First-principles data

PBEsol run on CuMnO2 (P-1), +3% biaxial strain parallel to (001) finished: lattice constant a = 2.931 Å, lattice constant b = 3.177 Å, lattice constant c = 5.780 Å, density = 5.363 g/cm³, mean distance to the nearest neighbour = 1.844 Å, shortest distance from Mn to its first shell of neighbours = 1.922 Å [expt.: CuMnO2 (triclinic distorted delafossite, C-1 setting, P-1): a = 5.575, b = 2.88, c = 5.893 Å (2 K, neutron powder diffraction, on the paper's own axes); unstrained CuMnO2 (crednerite, C2/m): density = 5380 kg/m³, or 5.38 g/cm³]
PBEsol run on KLiNb2S6 (R32) finished: lattice constant a = 6.590 Å, lattice constant c = 16.34 Å, density = 3.439 g/cm³, mean distance to the nearest neighbour = 2.471 Å
r2SCAN run on Pb4S2SeTe (Pmmm) finished: lattice constant a = 4.367 Å, lattice constant b = 6.199 Å, lattice constant c = 8.737 Å, density = 7.720 g/cm³, mean distance to the nearest neighbour = 3.057 Å
PBE run on NaScHf2O6 (I-42m), under 8 GPa pressure finished: lattice constant a = 5.445 Å, lattice constant c = 8.183 Å, density = 7.132 g/cm³, mean distance to the nearest neighbour = 2.126 Å, shortest distance from Sc to its first shell of neighbours = 2.121 Å, longest distance from Sc to its first shell of neighbours = 2.121 Å